Computed values

Crystal, Symmetry, System, Method, Remark, Average volume per atom [A^3/atom], experimental value
Pd2NiSi6, I4/mmm, -, DFT-r2SCAN, -, 15, -
ordered Sc0.75Al0.125In0.125N, P2/m, uniaxial [010] strain of -0.5%, PET-OMAD-S (machine-learned potential), -, 11, -
Ti5Al2C3, R-3m, +2% (0001) biaxial strain, MACE-MPA-0 (machine-learned potential), -, 14, -
Au2InSnSb2, R3m, uniaxial [0001] strain of +1.5%, PET-OMAD-S (machine-learned potential), -, 25, -
BaHf2O5, C2/m, uniaxial [010] strain of +0.75%, MACE-MPA-0 (machine-learned potential), -, 15, -
Ru2Ga, Cmmm, -, DFT-PBEsol, -, 14, -
Pb3HfZr2O9, Cmmm, -, DFT-PBE, -, 15, -
Pb3HgSnS5, I4mm, under 1 GPa, PET-OMat-S (machine-learned potential), -, 25, -
double perovskite Cs2AgAsCl6, -, uniaxial [001] strain of +1.2%, DFT-PBE, -, 30, -
HfNb3Si4, Pm, -, PET-OMAD-S (machine-learned potential), -, 16, -
Ru3Rh, P-6m2, -1.5% (0001) biaxial strain, DFT-PBE, -, 14, -
Cs2Mn3N2Se, P6/mmm, -, MACE-MPA-0 (machine-learned potential), not the ground state, 30, -
CaCu5-type LaCo5, P6/mmm, -0.5% uniaxial strain along [1-100], PET-OMat-S (machine-learned potential), -, 14, unstrained LaCo5 (P6/mmm): volume 14.96 Å³/atom (diffraction)
sodium orthostannate, P-1, uniaxial [001] strain of +1%, DFT-PBE, -, 16, "unstrained Na4SnO4 (P-1): volume 15.05 Å³/atom (293 K, diffraction)"
Au4PbSnP4, Amm2, -, PET-OMat-S (machine-learned potential), -, 21, -
titanium(IV) carbide, P63/mmc, -, DFT-PBE, -, 12, TiC (Fm-3m): volume 10.13 Å³/atom (diffraction)